Relaxed structures from a DFT study of S on O's site in ZnInGaO4 (R3m)

They can include metastable forms and reference structures, such as a clean host or a free molecule. Learned potentials proposed many of the starting structures, and made any amorphous part.

A periodic cell (Ga9In9O35SZn9, charge +4), relaxed in r2SCAN with forces of up to 0.14 eV/Å left:
63
Lattice="-4.966 -8.6013 0 4.966 -8.6013 0 -1.6553 -4.7785 8.5883" pbc="T T T"
Zn 1.473 -8.521 0.03
Zn -4.877 -8.536 0.14
Zn -3.282 -5.926 0.057
Zn 3.255 -5.752 0.059
Zn -2.964 -11.544 0.184
O 3.012 -10.029 0.315
O -0.035 -15.286 0.584
O -1.404 -12.484 0.61
O -3.276 -9.61 0.569
O -0.137 -9.52 0.591
O -1.611 -6.729 0.587
O 1.572 -6.637 0.564
O 0.21 -3.753 0.552
O -0.141 -17.309 2.307
O 1.628 -14.222 2.328
O 1.708 -8.646 2.342
O 0.168 -11.524 2.415
Ga -0.059 -15.303 2.534
O 3.245 -11.533 2.482
Ga -3.344 -9.597 2.531
Ga 0.024 -9.591 2.5
Ga -1.683 -6.679 2.532
Ga 1.606 -6.698 2.517
Ga 0.005 -3.805 2.522
O -1.695 -14.355 2.567
Ga -1.554 -12.449 2.588
O -3.244 -11.5 2.561
O -0.054 -5.705 2.606
Ga 3.234 -9.661 2.693
O -1.68 -8.619 2.707
Ga 1.69 -12.445 2.898
O 0.087 -9.66 4.433
O 0.012 -15.366 4.451
O -5.077 -12.369 4.531
O -1.608 -12.401 4.502
O -3.482 -9.537 4.479
O 1.564 -6.787 4.46
O -1.846 -6.669 4.517
O 3.214 -9.656 4.556
O 1.655 -12.447 4.719
In -1.64 -8.702 5.172
In -0.064 -5.742 5.444
In -0.157 -17.254 5.519
In -1.744 -14.348 5.473
In -3.363 -11.473 5.548
In 1.504 -14.345 5.631
In 1.572 -8.631 5.621
In -0.071 -11.477 5.728
In 3.284 -11.503 5.775
O -3.399 -13.392 6.542
O -1.756 -16.236 6.56
O -1.757 -10.405 6.555
O -0.213 -7.648 6.619
O -0.132 -13.434 6.665
O -5.013 -10.471 6.737
O 1.596 -10.517 6.7
O -1.755 -5.068 6.817
O 1.342 -16.248 6.912
Zn -1.763 -7.145 7.771
S 0.784 -16.248 8.478
Zn -1.621 -16.122 8.509
Zn -3.347 -13.364 8.478
Zn -1.709 -10.398 8.537

A periodic cell (Ga25In25O99SZn25, charge +4), relaxed in r2SCAN:
175
Lattice="-8.2766 -4.7785 8.5883 0 9.557 8.5883 -8.2766 4.7785 -8.5883" pbc="T T T"
Ga -9.936 3.804 -6.09
Ga -6.616 3.828 -6.06
Ga -8.242 6.669 -6.061
O -8.272 4.761 -6.008
O -9.998 3.766 -4.145
O -6.648 3.84 -4.063
O -8.247 6.659 -4.079
In -8.385 4.728 -3.17
In -4.887 4.675 -3.227
In -13.247 1.912 -3.051
In -11.64 4.774 -3.088
In -9.958 7.647 -3.083
In -6.674 7.696 -3.108
In -9.958 1.891 -3.045
In -6.62 1.893 -3.038
In -3.272 1.879 -3.021
In -8.257 10.54 -3.014
O -9.992 5.719 -2.068
O -11.601 2.872 -1.989
O -8.3 2.894 -1.967
O -4.953 2.886 -2.019
O -8.281 8.599 -1.991
O -6.878 5.695 -1.697
Zn -5.068 6.432 -0.697
S -7.525 5.701 -0.174
Zn -8.251 2.56 -0.078
Zn -10.024 5.87 -0.13
Zn -13.235 0.023 -0.042
Zn -9.938 0.001 0.009
Zn -6.582 -0.005 0.038
Zn -3.284 0.023 0.03
Zn -14.853 2.852 -0.026
Zn -11.598 2.878 -0.043
Zn -4.919 2.964 -0.035
Zn -13.174 5.737 -0.038
Zn -8.385 8.665 -0.043
Zn -9.923 11.477 0.003
O -6.953 7.131 0.297
O -6.554 1.949 0.544
O -3.282 1.956 0.55
O -4.763 4.892 0.514
O -13.209 1.904 0.602
O -9.949 1.934 0.572
O -11.504 4.78 0.559
O -9.978 7.691 0.574
O -8.234 10.513 0.56
O -5.052 8.534 2.293
O -8.264 3.004 2.354
O -9.781 5.677 2.407
O -8.187 8.556 2.425
Ga -11.547 -0.949 2.522
Ga -8.256 -0.929 2.536
Ga -4.958 -0.942 2.522
O -9.911 0.042 2.516
O -3.298 0.015 2.487
O -6.607 0.054 2.492
Ga -13.233 1.905 2.543
Ga -9.914 1.942 2.543
Ga -3.296 1.93 2.507
Ga -6.592 1.967 2.524
O -4.95 2.93 2.464
Ga -14.803 4.776 2.535
Ga -11.512 4.776 2.53
Ga -4.919 4.819 2.5
O -6.651 5.714 2.52
O -3.202 5.71 2.503
Ga -9.894 7.635 2.536
Ga -13.199 7.655 2.526
Ga -11.571 10.51 2.531
Ga -8.254 10.502 2.538
O -9.901 11.445 2.493
O -1.61 2.835 2.578
O -14.869 2.868 2.606
O -11.583 2.87 2.611
Ga -1.534 4.741 2.59
O -13.15 5.734 2.568
Ga -3.292 7.617 2.551
O -11.54 8.595 2.56
Ga -4.972 10.525 2.568
O -6.616 11.483 2.566
O -13.223 -0.006 2.651
Ga -6.624 7.587 2.74
Ga -8.222 4.781 2.888
O -3.347 1.926 4.446
O -11.478 -0.99 4.474
O -8.253 -0.951 4.475
O -4.99 -0.956 4.457
O -9.871 1.922 4.507
O -6.668 1.971 4.463
O -14.811 4.799 4.526
O -11.541 4.786 4.535
O -4.974 4.835 4.472
O -1.609 4.79 4.506
O -9.88 7.591 4.485
O -13.231 7.683 4.474
O -3.351 7.676 4.467
O -11.588 10.517 4.474
O -8.277 10.475 4.492
O -4.954 10.456 4.484
O -13.286 1.881 4.572
O -6.598 7.63 4.6
O -8.261 4.775 4.706
In -8.255 -2.868 5.549
In -6.614 0.009 5.529
In -11.552 2.853 5.521
In -4.968 2.888 5.525
In -3.294 5.745 5.549
In -13.209 5.807 5.49
In -11.572 8.615 5.518
In -9.882 -0.015 5.563
In -14.887 8.623 5.551
In -8.277 8.601 5.635
In -1.641 8.602 5.565
In -8.256 2.843 5.713
In -9.928 5.747 5.718
In -6.57 5.734 5.738
In -4.943 8.608 5.671
O -9.91 -1.91 6.62
O -6.609 -1.903 6.61
O -4.982 0.971 6.592
O -3.307 3.827 6.592
O -14.852 6.683 6.612
O -11.619 6.696 6.647
O -1.646 6.7 6.618
O -13.227 9.56 6.603
O -9.947 9.555 6.631
O -3.276 9.564 6.645
O -11.686 0.95 6.675
O -8.268 0.922 6.656
O -9.969 3.789 6.686
O -6.576 3.798 6.686
O -8.266 6.713 6.703
O -4.907 6.698 6.677
O -6.62 9.589 6.655
O -13.291 3.457 6.837
Zn -9.85 -1.996 8.576
Zn -8.104 0.929 8.614
Zn -9.85 3.817 8.65
Zn -3.341 3.865 8.553
Zn -12.916 4.099 8.647
Zn -14.909 6.745 8.566
Zn -4.942 6.693 8.649
Zn -11.541 6.773 8.616
Zn -16.524 9.546 8.569
Zn -11.204 0.831 8.708
Zn -6.577 3.814 8.658
Zn -8.261 6.714 8.673
O -11.557 2.787 9.128
O -1.62 8.608 9.144
O -8.198 -2.899 9.174
O -9.676 -0.116 9.214
O -6.49 -0.037 9.177
O -8.235 2.822 9.172
O -4.92 2.841 9.166
O -9.947 5.735 9.154
O -6.608 5.731 9.157
O -3.284 5.733 9.16
O -13.234 5.856 9.183
O -14.862 8.627 9.175
O -8.272 8.646 9.159
O -4.939 8.613 9.15
O -11.596 8.652 9.175
Ga -8.239 2.856 11.144
O -9.925 3.805 11.059
O -6.591 3.82 11.09
Ga -9.923 5.733 11.132
Ga -6.608 5.74 11.123
O -11.583 6.692 11.113
O -8.274 6.706 11.075
O -4.949 6.697 11.087
O -8.17 0.943 11.161
O -8.267 2.879 13.08
O -9.911 5.718 13.069
O -6.619 5.741 13.059
O -8.257 4.782 15.205

A periodic cell (Ga9In9O35SZn9, charge +4), relaxed in HSE06 with forces of up to 0.16 eV/Å left:
63
Lattice="-4.966 -8.6013 0 4.966 -8.6013 0 -1.6553 -4.7785 8.5883" pbc="T T T"
Zn 1.471 -8.52 0.019
Zn -3.278 -5.942 0.045
Zn -4.862 -8.528 0.147
Zn 3.268 -5.753 0.05
Zn -2.985 -11.553 0.196
O 3.003 -10.031 0.304
O 0.194 -3.754 0.545
O -0.022 -15.287 0.6
O -1.42 -12.48 0.617
O -3.278 -9.615 0.578
O -0.129 -9.513 0.597
O -1.613 -6.724 0.589
O 1.59 -6.646 0.571
O -0.138 -17.305 2.324
O 1.637 -14.22 2.35
O 0.164 -11.525 2.426
O 1.708 -8.646 2.362
Ga -0.052 -15.297 2.544
O 3.25 -11.519 2.498
Ga -3.345 -9.602 2.537
Ga 0.026 -9.592 2.502
Ga -1.678 -6.677 2.533
Ga 1.612 -6.695 2.524
Ga -0.005 -3.808 2.517
O -1.687 -14.356 2.573
Ga -1.56 -12.45 2.594
O -3.255 -11.503 2.563
O -0.05 -5.705 2.594
Ga 3.237 -9.651 2.705
O -1.682 -8.62 2.702
Ga 1.694 -12.438 2.897
O 0.085 -9.654 4.436
O 0.013 -15.363 4.459
O -5.08 -12.384 4.539
O -1.616 -12.403 4.503
O -3.474 -9.536 4.487
O 1.56 -6.776 4.466
O -1.837 -6.681 4.525
O 3.219 -9.644 4.561
O 1.658 -12.448 4.717
In -1.634 -8.711 5.164
In -0.15 -17.252 5.518
In -1.746 -14.344 5.474
In -3.366 -11.478 5.541
In -0.064 -5.745 5.457
In 1.51 -14.341 5.621
In 1.573 -8.627 5.608
In -0.068 -11.479 5.71
In 3.281 -11.495 5.747
O -1.758 -16.236 6.546
O -3.395 -13.391 6.543
O -1.75 -10.416 6.539
O -0.127 -13.427 6.649
O -0.214 -7.654 6.618
O -5.02 -10.481 6.721
O 1.599 -10.517 6.685
O -1.753 -5.085 6.824
O 1.332 -16.248 6.92
Zn -1.774 -7.155 7.758
S 0.765 -16.227 8.464
Zn -1.662 -16.104 8.492
Zn -3.346 -13.365 8.488
Zn -1.691 -10.41 8.531

A periodic cell (Ga9In9O35SZn9, charge +4), relaxed in DD-RSH-CAM with forces of up to 0.12 eV/Å left:
63
Lattice="-4.966 -8.6013 0 4.966 -8.6013 0 -1.6553 -4.7785 8.5883" pbc="T T T"
Zn 1.476 -8.523 0.012
Zn -3.278 -5.943 0.036
Zn 3.279 -5.751 0.05
Zn -4.869 -8.532 0.147
Zn -3.012 -11.555 0.231
O 3.009 -10.031 0.293
O -0.013 -15.289 0.612
O -1.435 -12.475 0.633
O -3.289 -9.612 0.591
O -0.125 -9.506 0.605
O -1.624 -6.725 0.6
O 1.597 -6.651 0.58
O 0.182 -3.75 0.554
O -0.136 -17.304 2.336
O 1.639 -14.222 2.375
O 0.16 -11.525 2.438
O 1.709 -8.651 2.373
O 3.254 -11.51 2.522
Ga -3.347 -9.6 2.544
Ga 0.03 -9.595 2.503
Ga -1.678 -6.676 2.538
Ga 1.615 -6.697 2.526
Ga -0.009 -3.811 2.521
Ga -0.051 -15.295 2.551
O -1.684 -14.359 2.57
Ga -1.563 -12.455 2.6
O -3.26 -11.502 2.562
O -0.049 -5.708 2.579
Ga 3.242 -9.646 2.719
O -1.681 -8.623 2.697
Ga 1.695 -12.434 2.893
O 0.093 -9.653 4.432
O 0.015 -15.364 4.465
O -5.073 -12.394 4.547
O -1.617 -12.408 4.502
O -3.469 -9.535 4.491
O 1.559 -6.773 4.467
O -1.827 -6.691 4.526
O -1.742 -18.234 4.566
O 1.663 -12.445 4.711
In -1.623 -8.723 5.148
In -0.149 -17.253 5.514
In -1.744 -14.344 5.472
In -3.36 -11.479 5.54
In -0.061 -5.749 5.468
In 1.519 -14.333 5.605
In 1.574 -8.631 5.6
In -0.061 -11.477 5.7
In 3.283 -11.484 5.723
O -1.761 -16.237 6.532
O -3.387 -13.392 6.541
O -1.742 -10.425 6.53
O -0.123 -13.424 6.629
O -0.217 -7.661 6.61
O -5.019 -10.488 6.699
O 1.606 -10.519 6.674
O -1.752 -5.109 6.815
O 1.323 -16.224 6.918
Zn -1.778 -7.167 7.739
S 0.746 -16.192 8.438
Zn -1.704 -16.089 8.481
Zn -3.35 -13.365 8.5
Zn -1.687 -10.416 8.541

A periodic cell (Ga9In9O35SZn9, charge +5, atomic moments summing to 0.8 μB), relaxed in r2SCAN with forces of up to 0.25 eV/Å left:
63
Lattice="-4.966 -8.6013 0 4.966 -8.6013 0 -1.6553 -4.7785 8.5883" pbc="T T T"
Zn -3.287 -5.979 0.031
Zn -4.889 -8.53 0.149
Zn 3.263 -5.789 0.059
O 2.994 -9.956 0.302
Zn -3.074 -11.619 0.377
O 0.041 -3.7 0.518
O -0.028 -15.29 0.594
O -1.469 -12.531 0.635
O -3.291 -9.631 0.57
O -0.129 -9.516 0.577
O -1.61 -6.735 0.583
O 1.55 -6.587 0.577
O -0.136 -17.304 2.326
O 1.704 -8.626 2.317
O 1.631 -14.229 2.355
O 0.159 -11.534 2.356
Ga -0.036 -15.309 2.549
O -3.273 -11.528 2.534
O 3.223 -11.491 2.452
Ga -3.35 -9.6 2.542
Ga 0.038 -9.598 2.496
Ga -1.68 -6.682 2.523
Ga 1.614 -6.688 2.528
Ga -0.047 -3.795 2.539
O -1.672 -14.373 2.597
Ga -1.541 -12.472 2.619
O -0.052 -5.691 2.603
Ga 3.223 -9.619 2.731
O -1.672 -8.634 2.694
Ga 1.681 -12.433 2.879
O 0.134 -9.695 4.415
O 0.036 -15.39 4.48
O -5.085 -12.364 4.535
O -1.602 -12.399 4.513
O -3.463 -9.546 4.482
O 1.605 -6.802 4.463
O -1.833 -6.684 4.5
O -1.747 -18.239 4.576
O 1.67 -12.432 4.709
In -1.592 -8.736 5.133
In -0.031 -5.751 5.4
In -0.136 -17.278 5.53
In -1.724 -14.358 5.482
In 1.531 -14.324 5.582
In -3.348 -11.479 5.564
In 1.594 -8.641 5.648
In -0.046 -11.475 5.726
In 3.286 -11.482 5.751
O -3.391 -13.408 6.54
O -0.175 -7.688 6.534
O -1.694 -16.248 6.606
O -1.738 -10.408 6.553
O -0.103 -13.449 6.659
O -4.993 -10.487 6.729
O 1.621 -10.536 6.714
O -1.74 -5.166 6.833
O 1.364 -16.28 7.002
Zn -1.616 -7.063 7.678
Zn -1.83 -16.097 8.508
S 0.807 -16.092 8.46
Zn -3.378 -13.374 8.482
Zn -1.728 -10.376 8.526
Zn -0.275 -13.194 8.576
